tetragonal ZrGeO₄ in I4₁/a by r²SCAN, Reuss's bound at 300 K -> Reuss bulk modulus at 300 K by r2SCAN 216.7 GPa [experiment: bulk modulus = 238 GPa (high-pressure angle-dispersive powder X-ray diffraction)]
β-HfB₂O₅ by r²SCAN, Reuss's bound at 300 K -> Reuss bulk modulus at 300 K by r2SCAN 228.5 GPa [experiment: bulk modulus = 223 GPa (single crystal, synchrotron single-crystal X-ray diffraction in a diamond anvil cell)]
hexagonal PdPb in P6₃/mmc by r²SCAN, Reuss's bound at 300 K -> Reuss bulk modulus at 300 K by r2SCAN 85.3 GPa
monoclinic PtGeO₄ in P2/m by r²SCAN, Reuss's bound at 300 K -> Reuss bulk modulus at 300 K by r2SCAN 238.2 GPa
tetragonal PaC₂ in I4/mmm by r²SCAN, Reuss's bound at 300 K -> Reuss bulk modulus at 300 K by r2SCAN 175.5 GPa
rhombohedral RhBO₃ in R3̄c by r²SCAN, Reuss's bound at 300 K -> Reuss bulk modulus at 300 K by r2SCAN 211.4 GPa
monoclinic YTa₃N₆ in P2₁/m by r²SCAN, Reuss's bound at 300 K -> Reuss bulk modulus at 300 K by r2SCAN 244.1 GPa